| Crystal | Space group | System | measured | Theory | Result |
|---|---|---|---|---|---|
| PdAu | R$\bar{3}$m | +0.75% biaxial strain in the (0001) plane ({111} of the parent cubic lattice) | - | PBEsol | lattice parameter along the a axis 2.839 angstrom; c lattice constant 13.62 angstrom |
| ordered Mg$_{0.5}$Zn$_{0.5}$SiN$_{2}$ | P2$_{1}$ | - | - | PBE | lattice parameter along the a axis 5.290 angstrom; lattice constant b 5.059 angstrom; c lattice constant 6.397 angstrom; conventional unit cell angle β 90.01 deg |
| BaPbTi$_{2}$O$_{6}$ | P4mm | - | - | PBEsol | lattice parameter along the a axis 3.935 angstrom; c lattice constant 8.046 angstrom; density ρ 7.146 g/cm3; mean nearest-neighbour distance 2.066 angstrom; mean interatomic distance between lead and its 12 nearest neighbouring atoms 2.791 angstrom |
| TaWN$_{2}$ | Pmm2 | substitutional O on the N site ($\mathrm{O_{N}}$) (next to 6 Ta), 1/12 substitution | - | r²SCAN | lattice parameter along the a axis 2.900 angstrom; lattice constant b 8.681 angstrom; c lattice constant 5.003 angstrom; average of the 6 shortest interatomic distances from the doping site 2.257 angstrom; relative change in mean atomic volume 0.309 % |
| Ta6GeSi | Pm-3 | - | - | r²SCAN | lattice parameter along the a axis 5.127 angstrom |
| RuCuAl2 | P4/mmm | Si substituting for Al, 1 in 16 | - | r²SCAN | lattice parameter along the a axis 4.149 angstrom; c lattice constant 3.014 angstrom; average of the 8 shortest interatomic distances from the doping site 2.519 angstrom; relative change in mean atomic volume -0.429 % |
| PtCuAl$_{4}$ | R$\bar{3}$m | substitutional Ga on the Al site ($\mathrm{Ga_{Al}}$) (10-fold site), 1/16 substitution | - | PBEsol | lattice parameter along the a axis 4.111 angstrom; c lattice constant 20.15 angstrom; average of the 10 shortest interatomic distances from the doping site 2.740 angstrom; relative change in mean atomic volume -0.024 % |
| europium(II) titanate | I4/mcm | substitutional N on the O site ($\mathrm{N_{O}}$) (6-fold site), x_N = 16.7% | - | PBEsol | lattice parameter along the a axis 5.373 angstrom; c lattice constant 7.977 angstrom; average of the 2 shortest interatomic distances from the doping site 1.919 angstrom; relative change in mean atomic volume -0.446 % |
| pyrite-type tin(IV) oxide | - | - | - | PBE | lattice parameter along the a axis 5.170 angstrom |
| β-trisilicon tetranitride | P6$_{3}$/m | substitutional S on the N site ($\mathrm{S_{N}}$) (site 1 of 2), 1/24 substitution | - | PBE | lattice parameter along the a axis 7.736 angstrom; c lattice constant 2.962 angstrom; average of the 3 shortest interatomic distances from the doping site 2.145 angstrom; relative change in mean atomic volume 3.143 % |
| ordered Hf$_{0.25}$Zr$_{0.25}$Ti$_{0.5}$O$_{2}$ | P2 | - | - | r²SCAN | lattice parameter along the a axis 4.721 angstrom; lattice constant b 5.636 angstrom; c lattice constant 5.094 angstrom |
| Ni$_{2}$Al$_{5}$ | P6$_{3}$/mmc | substitutional Co on the Ni site ($\mathrm{Co_{Ni}}$) (9-fold site), 1/8 substitution | - | r²SCAN | lattice parameter along the a axis 7.744 angstrom; c lattice constant 7.433 angstrom; average of the 9 shortest interatomic distances from the doping site 2.418 angstrom; relative change in mean atomic volume -0.326 % |
| SrPt$_{5}$ | P6/mmm | - | a = 5.39, c = 4.37 Å (quoted from Pearson's handbooks), density 16.14 g/cm³ (Cu5Ca type) | PBE | lattice parameter along the a axis 5.480 angstrom; c lattice constant 4.404 angstrom; density ρ 15.41 g/cm3; mean nearest-neighbour distance 2.787 angstrom; mean interatomic distance between strontium and its 18 nearest neighbouring atoms 3.398 angstrom |
| TaMoN | P4/nmm | - | a = 3.081, c = 7.8 Å (diffraction) | PBE | lattice parameter along the a axis 3.094 angstrom; c lattice constant 7.841 angstrom; density ρ 12.87 g/cm3; mean nearest-neighbour distance 2.194 angstrom; shortest interatomic distance d$_{min}$ 2.185 angstrom |
| GeSb$_{2}$Se$_{4}$ | R3m | - | - | rev-vdW-DF2 | lattice parameter along the a axis 4.023 angstrom; c lattice constant 39.02 angstrom; density ρ 5.756 g/cm3; mean nearest-neighbour distance 2.792 angstrom; average interlayer spacing 13.01 angstrom |
| potassium metatantalate | Pm$\bar{3}$m | substitutional Ba on the K site ($\mathrm{Ba_{K}}$), x_Ba = 14.3% | - | PBEsol | lattice parameter along the a axis 4.001 angstrom; average of the 12 shortest interatomic distances from the doping site 2.811 angstrom; relative change in mean atomic volume 1.046 % |
| iron diindium tetrasulfide | I4$_{1}$/amd | substitutional Se on the S site ($\mathrm{Se_{S}}$), 1/16 substitution | - | PBEsol | lattice parameter along the a axis 7.447 angstrom; c lattice constant 10.54 angstrom; average nearest-neighbor distance at the doped site 2.386 angstrom; relative change in mean atomic volume 0.959 % |
| InGa$_{5}$P$_{6}$ | P1 | substitutional As on the P site ($\mathrm{As_{P}}$) (site 5 of 6), 1/12 substitution | - | r²SCAN | lattice parameter along the a axis 3.919 angstrom; lattice constant b 6.803 angstrom; c lattice constant 10.37 angstrom; average of the 4 shortest interatomic distances from the doping site 2.468 angstrom; relative change in mean atomic volume 0.935 % |
| SnSi$_{2}$Ge$_{3}$ | I$\bar{4}$m2 | substitutional Ga on the Si site ($\mathrm{Ga_{Si}}$), +1% equibiaxial strain parallel to (001), Ga doping level 10% | - | PBEsol | lattice parameter along the a axis 4.085 angstrom; c lattice constant 17.10 angstrom; average of the 4 shortest interatomic distances from the doping site 2.467 angstrom; relative change in mean atomic volume 0.173 % |
| GaZnInO4 | R3m | N substituting for O (next to 1 Ga and 3 In), 1 in 16 | - | r²SCAN | lattice parameter along the a axis 3.317 angstrom; c lattice constant 25.80 angstrom; average of the 4 shortest interatomic distances from the doping site 2.142 angstrom; relative change in mean atomic volume 0.569 % |
| ordered Ge$_{0.25}$Si$_{0.75}$ | Cmcm | - | - | PBEsol | lattice parameter along the a axis 7.758 angstrom; lattice constant b 10.96 angstrom; c lattice constant 3.885 angstrom |
| TaMoSSe$_{3}$ | P3m1 | substitutional P on the Se site ($\mathrm{P_{Se}}$) (site 2 of 3), 1/12 substitution | - | PBE+D3(BJ) | lattice parameter along the a axis 3.319 angstrom; c lattice constant 12.33 angstrom; average of the 3 shortest interatomic distances from the doping site 2.442 angstrom; relative change in mean atomic volume -1.444 % |
| Hf$_{2}$Ga | I4/mcm | - | a = 6.69, c = 5.294 Å (diffraction) | PBE | lattice parameter along the a axis 6.718 angstrom; c lattice constant 5.289 angstrom; density ρ 11.87 g/cm3; mean nearest-neighbour distance 2.793 angstrom; shortest interatomic distance d$_{min}$ 2.644 angstrom |
| ordered Hf$_{0.5}$Ti$_{0.5}$O$_{2}$ | I$\bar{4}$m2 | - | Hf0.5Ti0.5O2 (Pbcn): density 7.21 g/cm³ | LDA | lattice parameter along the a axis 3.854 angstrom; c lattice constant 9.965 angstrom; density ρ 6.515 g/cm3; mean nearest-neighbour distance 1.963 angstrom; shortest interatomic distance d$_{min}$ 1.952 angstrom |